We ran LDA on WCrO6 [P4cc] and found that its density of states N(E) averaged over approximately EF ± 0.4 eV is 0.087 states/eV per atom.
We ran LDA on ordered InP₀.₂₅As₀.₇₅ [No. 38] and found that its enthalpy of formation is -0.21 eV per atom.
We ran HSE06@PBE on the (11-20) facet of ordered CaZnS₁.₅Se₀.₅ [No. 156] (6.3 Å slab) and found that its electron affinity is 2.56 eV.
When ordered In₀.₈Al₀.₂As [No. 8] is calculated with PBE, the modulus of rigidity (Hill average) is 27.56 GPa, the polycrystalline Young's modulus (Hill) is 70.48 GPa, the Hill-averaged Poisson ratio is 0.279, the Vickers hardness predicted by an empirical model is 4.161 GPa, the longitudinal sound speed in the polycrystalline material is 4.202 km s⁻¹ and the isotropic aggregate VS is 2.328 km s⁻¹.
When ScInN2 [R-3m] is calculated with PBEsol, the static εr is 42.6.
We ran PBE on the (0 1 0) facet of Hf₂ZrMoC₄ [No. 12] (8.1 Å slab) and found that its γ_surf is 2.93 J m⁻².
We ran PBEsol on the (1 0 0) facet of ordered W₀.₅Mo₀.₅N [No. 58] (9.9 Å slab) and found that its density of states N(E) averaged over approximately EF ± 0.2 eV is 0.456 states/eV per atom.
When the (11-20) facet of WZ indium monoarsenide (12.9 Å slab) is calculated with r²SCAN (remark: doubtful: it includes the strain energy of another functional's geometry), the γ_surf is 0.51 J m⁻². Measurements on InAs (F-43m) find a surface energy of 0.43 J/m² (single crystal, (110) face, indentation).
When a neutral Pd vacancy in RuPdSi4 [R-3m] (24-atom cell) is calculated with r²SCAN, the average nearest-neighbor outward relaxation at the defect site is -0.039 Å and the displacement d_max of the most displaced host atom is 0.546 Å.
When strontium titanium trioxide (SrTiO₃) [No. 160] is calculated with PBE, the atomic volume is 12.3 A^3/atom. In the lab, SrTiO3 (Pm-3m) shows a volume of 11.91 Å³/atom (diffraction).
When a free-standing 2D crystal of antimony orthophosphate (SbPO₄) is calculated with GLLB-SC, the direction-averaged hole mass mh (harmonic mean) is 1.397 m0.
We ran vdW-DF-C09 on neutral antisite Cu on the Al sublattice in Cu₂ScAlO₄ [No. 10] (32-atom host supercell, chemical potentials taken from the elemental phases) (remark: doubtful: it includes the strain energy of another functional's geometry) and found that its formation energy E_f is 6.38 eV.
When the (11-20) facet of Ge₂SiC [No. 160] (5.3 Å slab) is calculated with PBEsol (remark: doubtful: it includes the strain energy of another functional's geometry), the γ_surf is 1.05 J m⁻².
We ran WC on zincblende cadmium monoxide and found that its atomic volume is 16.2 A^3/atom. Experimentally, CdO (Fm-3m) has a volume of 12.95 Å³/atom (diffraction).
When ordered In₀.₅Al₀.₂₅Ga₀.₂₅N [No. 156] is calculated with B3PW91, the computed electronic band gap is 2.04 eV.
We ran PET-OMAD-S (machine-learned potential) on ordered Hf₀.₂₅Zr₀.₇₅N [No. 221] and found that its isotropic aggregate VS is 3.953 km s⁻¹ and its θD from the mean sound velocity is 576.8 K.